First-principles data

1. α-quartz SiO2 (P3221), neutral O interstitial, 27-atom cell: PBE+D3 calculated maximum bandgap in the neighbourhood of the Fermi energy 5.105 eV, calculated energy of the lowest unoccupied state relative to the highest occupied state 5.105 eV [measured: undoped SiO2 (quartz, P3121): band gap 9.0 eV (approximate)]
2. Al4S2SeTe (P3m1), neutral aluminum vacancy (site 2 of 4), periodic cell with 32 atoms: hybrid DFT (HSE06) calculated maximum bandgap in the neighbourhood of the Fermi energy 0.811 eV, calculated energy of the lowest unoccupied state relative to the highest occupied state 0.000 eV, maximum atom-resolved spin moment 0.098 Bohr magnetons
3. WMoSe4 (Pmmn): DFT-PBEsol calculated maximum bandgap in the neighbourhood of the Fermi energy 0.864 eV, calculated energy of the lowest unoccupied state relative to the highest occupied state 0.864 eV [measured: Mo0.5W0.5Se2 (monolayer, P63/mmc): optical gap 1.57 eV (monolayer, 300 K, photoluminescence)]
4. GeN8Si2Sn3 (Pm), aluminum on the tin site (site 1 of 3), 1-in-6 replacement: DFT-PBE (remark: doubtful: the moment doesn't fit the electron count, so bands are partly filled on this k-mesh) calculated maximum bandgap in the neighbourhood of the Fermi energy 1.229 eV, calculated energy of the lowest unoccupied state relative to the highest occupied state 0.000 eV
5. MoSe6Te2W3 (Pmm2), phosphorus on the selenium site (site 3 of 3), 1-in-12 replacement: B3LYP (remark: doubtful) calculated maximum bandgap in the neighbourhood of the Fermi energy 0.806 eV, total spin magnetic moment of the cell 0.000 Bohr magnetons, maximum atom-resolved spin moment 0.000 Bohr magnetons
6. GeSi5N8 (I-4), Al substituting for Si (site 2 of 2), 1 in 10: HSE06+D3(BJ) calculated maximum bandgap in the neighbourhood of the Fermi energy 4.351 eV, calculated energy of the lowest unoccupied state relative to the highest occupied state 0.000 eV, total spin magnetic moment of the cell 1 Bohr magnetons, maximum atom-resolved spin moment 0.075 Bohr magnetons
7. La2S2Se2Sr (Cc): revPBE calculated maximum bandgap in the neighbourhood of the Fermi energy 2.036 eV, calculated energy of the lowest unoccupied state relative to the highest occupied state 2.036 eV
8. GeO6Si2 (C2), neutral lithium interstitial defect, periodic cell with 36 atoms: DFT-PBEsol calculated maximum bandgap in the neighbourhood of the Fermi energy 3.424 eV, calculated energy of the lowest unoccupied state relative to the highest occupied state 0.000 eV
9. Bi2Sb2SeTe5, neutral tellurium vacancy (next to 2 Bi and 1 Sb) in a sheet, periodic cell with 20 atoms: hybrid DFT (HSE06) calculated maximum bandgap in the neighbourhood of the Fermi energy 0.556 eV, calculated energy of the lowest unoccupied state relative to the highest occupied state 0.556 eV
10. NbO8ScSi2 (I-4m2), tantalum on the niobium site, 1-in-4 replacement: DFT (r2SCAN) calculated maximum bandgap in the neighbourhood of the Fermi energy 3.342 eV, calculated energy of the lowest unoccupied state relative to the highest occupied state 3.342 eV
11. KRbH2 (P4/mmm), O substituting for H, 25% O: DFT-PBEsol calculated maximum bandgap in the neighbourhood of the Fermi energy 3.405 eV, calculated energy of the lowest unoccupied state relative to the highest occupied state 0.000 eV
12. GeO8Sn3 (Immm), neutral germanium-on-tin antisite defect (site 2 of 2), periodic cell with 24 atoms: GLLB-SC calculated maximum bandgap in the neighbourhood of the Fermi energy 1.940 eV, calculated energy of the lowest unoccupied state relative to the highest occupied state 1.940 eV
13. Al2O6PbSn (R3), phosphorus on the oxygen site (site 1 of 2), 16.7% P doping: DFT-PBE calculated maximum bandgap in the neighbourhood of the Fermi energy 0.686 eV, calculated energy of the lowest unoccupied state relative to the highest occupied state 0.000 eV
14. MgO2Sn (Pm): rev-vdW-DF2 calculated maximum bandgap in the neighbourhood of the Fermi energy 1.583 eV, calculated energy of the lowest unoccupied state relative to the highest occupied state 1.583 eV
15. As2Sb2Se3Te3 (Cm), neutral As-on-Sb antisite (site 1 of 2), 30-atom cell: PBE0@PBE calculated maximum bandgap in the neighbourhood of the Fermi energy 0.890 eV, calculated energy of the lowest unoccupied state relative to the highest occupied state 0.890 eV
16. beta-silicon nitride (P63/m), neutral hydrogen interstitial defect, periodic cell with 42 atoms: TPSS (remark: doubtful: the moment doesn't fit the electron count, so bands are partly filled on this k-mesh) calculated maximum bandgap in the neighbourhood of the Fermi energy 4.172 eV, calculated energy of the lowest unoccupied state relative to the highest occupied state 0.000 eV [measured: undoped Si3N4 (amorphous): band gap 5.0 eV (approximate value)]